DFT results

crystal  space group  case  theory  remark  V/N [A^3/atom]  experimental value
LiMgAs  F-43m  -0.75% uniaxial strain along [001]  SevenNet-l3i5 (machine-learned potential)  -  19.9  -
trigonal Ge2Ga2Te5  P-3m1, no. 164  -  rev-vdW-DF2  -  27.2  -
rhombohedral MgMn4S6  R-3, no. 148  -  PET-OMat-S (machine-learned potential)  -  17.8  -
cubic TiW  Pm-3m, no. 221  -  RPBE  -  16.4  -
trigonal Al3N2Sb  P3m1, no. 156  -  MACE-MPA-0 (machine-learned potential)  doubtful: it relaxed to a cell whose proportions differ from the given one's by over 8%  14.9  -
monoclinic In6Se7  P2_1/m, no. 11  -0.8% axial strain in the [010] direction  PET-OMat-S (machine-learned potential)  -  27.1  unstrained In6Se7 (P21): volume 25.55 Å³/atom (diffraction)
CoTi  Pm-3m  -  PBEsol  -  12.7  -
cubic K2NaAlF6  Fm-3m, no. 225  (111) in-plane biaxial strain of -1.5%  PET-MAD-S 1.6 (machine-learned potential)  -  13.0  unstrained K2NaAlF6 (Fm-3m): volume 13.36 Å³/atom (diffraction)
tetragonal HfTiZr2O8  I-42m, no. 121  -  PBE  -  11.2  -
cubic CaH2  Fm-3m, no. 225  at 3 GPa  AM05  -  12.3  CaH2 (Pnma) at ambient pressure: volume 12.23 Å³/atom (293 K, diffraction)
γ-Ge3N4  Fd-3m, no. 227  -  PBEsol  -  10.0  -
orthorhombic Fe2PtPd3Ni2  Amm2, no. 38  +1.2% axial strain in the [010] direction  PET-OMat-S (machine-learned potential)  -  13.6  -